SnSSe (space group #8), +2% uniaxial strain along [010] by r2SCAN+rVV10 → computed smallest direct gap 0.897 eV
Ni2PtMn3Sb3 (space group #156), -3% biaxial strain in the (0001) plane by SevenNet-0 (machine-learned potential) → volume per atom 17.9 A^3/atom
GaCuSTe (space group #39) by PET-OMat-S (machine-learned potential) → volume per atom 23.5 A^3/atom
PdPtGe (space group #119) by PET-OMat-S (machine-learned potential) → volume per atom 17.0 A^3/atom
AlNbTiC (space group #187), +0.8% biaxial strain in the (0001) plane by rev-vdW-DF2 → density of electronic states g(E) within roughly 0.2 eV on either side of the Fermi level 0.350 states/eV per atom, energy relative to the unstrained structure 1.984 meV/atom, avg. in-plane stress (+ = tension) 2.637 GPa
Ca3AsSb (space group #221), +2.4% uniaxial strain along [110], other dimensions held by PET-OMat-S (machine-learned potential) → lowest ω_opt(Γ) (< 0 if imaginary) -62.89 cm⁻¹
AlGa5N6 (space group #146) by DFT (LDA) (remark: doubtful: it includes the strain energy of another functional's geometry) → formation energy -0.97 eV atom⁻¹
TaLaO4 (space group #115), on the lattice of YTaO4 by DFT (r2SCAN) → lowest ω_opt(Γ) (< 0 if imaginary) -178.8 cm⁻¹
Al6NbTa (space group #123) by MACE-MPA-0 (machine-learned potential) → volume per atom 15.4 A^3/atom
LaTi2BiO6 (space group R32), +0.8% biaxial strain in the (0001) plane by DFT-PBEsol → volume per atom 12.1 A^3/atom
C14 Mn2Ti, +1.5% uniaxial strain along [1-100] by DFT-PBEsol → volume per atom 12.2 A^3/atom; vs measured: unstrained Mn2Ti (P63/mmc): volume 13.27 Å³/atom (diffraction)
Sc2GeHfO7 (space group #8) by DFT (r2SCAN) → harmonic mean of the directional hole effective masses 3.163 m_e